{"compound": "intermetallic Pd3Ag", "space_group": "Pm-3m", "method": "optB88-vdW", "average DOS within approximately ±0.2 eV of the Fermi level [states/eV per atom]": 1.075}
{"compound": "NbF4 (niobium(IV) fluoride)", "space_group": "I4/mmm", "method": "rVV10", "cell volume per atom [A^3/atom]": 13.4}
{"compound": "intermetallic VTa2", "space_group": "P-3m1", "system": "at the lattice parameters of VMo2", "method": "optB88-vdW", "average DOS within approximately ±0.2 eV of the Fermi level [states/eV per atom]": 1.411, "mean carrier speed at the Fermi energy [10⁵ m/s]": 3.421}
{"compound": "TiMoSSe3", "space_group": "P3m1", "system": "-0.8% biaxial strain in the (0001) plane", "method": "r2SCAN+D3(BJ)", "wavenumber of the lowest-lying optical phonon at the Brillouin zone centre (negative if imaginary) [1/cm]": 25.67}
{"compound": "hexagonal diamond elemental silicon", "space_group": "P63/mmc", "system": "(11-20)-plane biaxial strain: -1%", "method": "PET-OMAD-S (machine-learned potential)", "remark": "without LO-TO splitting", "maximum zone-center phonon frequency (no LO-TO splitting) [1/cm]": 505, "experimental value": "unstrained Si (4-layer polytype, P63/mmc): highest zone-centre phonon = 516 cm⁻¹ (powder, Raman at room temperature)"}
{"compound": "barium titanium nitride BaTiN2", "space_group": "P4/nmm", "method": "RS-DDH", "computed smallest direct gap [eV]": 1.596}
{"compound": "zirconium molybdenum vanadium nitride ZrMo4VN6", "space_group": "R3", "method": "PET-OMat-S (machine-learned potential)", "stiffness matrix element C44 [GPa]": 151.7, "Poisson's ratio (Voigt–Reuss–Hill average)": 0.291, "polycrystalline longitudinal elastic wave velocity vl [km/s]": 7.772, "isotropic aggregate VS [km/s]": 4.221, "Debye temperature derived from elastic moduli [K]": 647.9}
{"compound": "SrTaIr", "space_group": "P4/nmm", "method": "HSE06", "wavenumber of the lowest-lying optical phonon at the Brillouin zone centre (negative if imaginary) [1/cm]": 79.13}
{"compound": "Ag2SbOF5", "space_group": "Imm2", "method": "AM05", "formation enthalpy [eV/atom]": -1.45}
{"compound": "Sr2YAgTe4", "space_group": "P2/m", "method": "SevenNet-l3i5 (machine-learned potential)", "bulk modulus [GPa]": 38}
{"compound": "Ge2BiSbSe5", "space_group": "Cm", "method": "MGGAC", "direction-averaged hole mass mh (harmonic mean) [m₀]": 0.336}
{"compound": "copper zinc gallium selenide CuZnGaSe3", "space_group": "Cm", "method": "PBEsol", "cell volume per atom [A^3/atom]": 21.8}
{"compound": "titanium tin selenide TiSn2Se6", "space_group": "P-31m", "method": "HSE06+D3(BJ)", "formation enthalpy [eV/atom]": -0.65}
{"compound": "KMg4Sb3", "space_group": "R-3m", "method": "PBEsol", "effective mass of electrons [m₀]": 0.29}
{"compound": "hafnium vanadium silicide Hf3VSi4", "space_group": "Pmmm", "method": "PBEsol", "average DOS within approximately ±0.2 eV of the Fermi level [states/eV per atom]": 0.564}
{"compound": "Tl2TeSeO6F2", "space_group": "Pm", "method": "r²SCAN", "average distance from Se to its 3 nearest neighbors [angstrom]": 1.713}